DFT results

LDA run on CuNb (P6_3/mmc, hexagonal) finished: calculated energy gap = 0.0 eV
WC run on B2 FeTi finished: calculated energy gap = 0.0 eV [lab value: band gap 0 eV (CsCl type, a metal, no gap)]
HSE06 run on cuprite (copper(I) oxide) finished: calculated energy gap = 2.1 eV [lab value: band gap 2.17 eV (0 K, direct)]
GW (G₀W₀@PBE) run on ZrPtGe (F-43m), -1% biaxial strain in the (111) plane finished: calculated energy gap = 1.5 eV
HSE06 run on Mg2N2Sr (P-3m1, trigonal), same cell size and shape as CaMg2N2 finished: calculated energy gap = 3.1 eV
GW (G₀W₀@PBE) run on HgZn2S3 (P3m1) finished: calculated energy gap = 1.4 eV
AM05 run on CaPd2Si2 (I4/mmm, tetragonal) finished: calculated energy gap = 0.0 eV
PBEsol run on rock-salt barium sulphide (Fm-3m, cubic), under 1.5 GPa pressure finished: calculated energy gap = 2.0 eV [lab value: BaS (rock salt, Fm-3m) at ambient pressure: band gap 3.8 eV]
GW (G₀W₀@LDA) run on Li2O (Fm-3m) finished: calculated energy gap = 7.7 eV [lab value: band gap 8.0 eV (single crystal)]
HSE06 run on Ca2NCl (calcium nitride chloride) (R-3m, rhombohedral), same cell size and shape as Sr2NCl finished: calculated energy gap = 3.2 eV
PBEsol run on delta-WN (P-6m2) finished: calculated energy gap = 0.0 eV
PBE+rVV10L run on fluorite-type cobalt disilicide (Fm-3m, cubic) finished: calculated energy gap = 0.0 eV
PBE0@PBE run on BaF4Sr (P4/mmm, tetragonal) finished: calculated energy gap = 9.5 eV
PW91 run on SrB2 (strontium diboride) (P6/mmm, hexagonal) finished: calculated energy gap = 0.0 eV
GW (G₀W₀@PBE) run on rock-salt CaS (Fm-3m) finished: calculated energy gap = 4.0 eV [lab value: band gap 4.43 eV (NaCl structure, 2 K, indirect, X-Gamma)]
GW (G₀W₀@PBE) run on BGeLiO4 (I-4, tetragonal), under 3 GPa pressure finished: calculated energy gap = 7.7 eV
GW (G₀W₀@PBE) run on fluorite-type strontium chloride (Fm-3m, cubic) finished: calculated energy gap = 7.7 eV [lab value: band gap 7.5 eV (Cl K and L2)]
PBE run on GeO2 (germania) (Cc, monoclinic) finished: calculated energy gap = 3.6 eV [lab value: GeO2 (rutile, P42/mnm): band gap 4.68 eV (10 K, optical absorption)]
PBEsol run on V2C (divanadium carbide) (P-3m1, trigonal), same cell size and shape as Ta2C finished: calculated energy gap = 0.0 eV [lab value: unstrained VC0.5 (alloy, orthorhombic, Pbcn): band gap 0 eV (a metal, no gap)]
AM05 run on zinc-blende ZnS (F-43m) finished: calculated energy gap = 2.2 eV [lab value: band gap 3.7 eV (zincblende, 300 K)]
PBE run on GaIn2P3 (I-4m2, tetragonal) finished: calculated energy gap = 0.6 eV
LDA run on LiPd2Sn (Fm-3m, cubic) finished: calculated energy gap = 0.0 eV
PW91 run on B32 lithium aluminide finished: calculated energy gap = 0.0 eV [lab value: band gap 0 eV (NaTl type, metallic, no gap)]
PBE run on A15 V3Ir (Pm-3n) finished: calculated energy gap = 0.0 eV [lab value: band gap 0 eV (A15, a metal, no gap)]
PBEsol run on BaSe3 (barium triselenide) (P-42_1m, tetragonal) finished: calculated energy gap = 0.9 eV [lab value: band gap 1.6 eV (powder, optical absorption edge)]
LDA run on Rb2PtC2 (P-3m1), +1.5% biaxial strain in the (0001) plane finished: calculated energy gap = 0.9 eV
GW (G₀W₀@PBE) run on AlP (aluminium phosphide) (F-43m, cubic), same cell size and shape as AlAs finished: calculated energy gap = 2.5 eV [lab value: unstrained AlP (zincblende, F-43m): band gap 2.52 eV (300 K, indirect)]
r2SCAN run on INaS4 (I4_1/amd, tetragonal) finished: calculated energy gap = 0.0 eV
optB88-vdW run on C3Nb2Zr (P-3m1, trigonal) finished: calculated energy gap = 0.0 eV
HSEsol run on beta-beryllia finished: calculated energy gap = 9.0 eV [lab value: BeO (P63mc): band gap 10.4 eV]
GW (G₀W₀@PBE) run on tetragonal rutile stannic oxide, +1% [001] uniaxial strain finished: calculated energy gap = 2.3 eV [lab value: unstrained SnO2 (rutile, P42/mnm): band gap 3.5 eV]
GW (G₀W₀@LDA) run on rock-salt barium telluride finished: calculated energy gap = 2.3 eV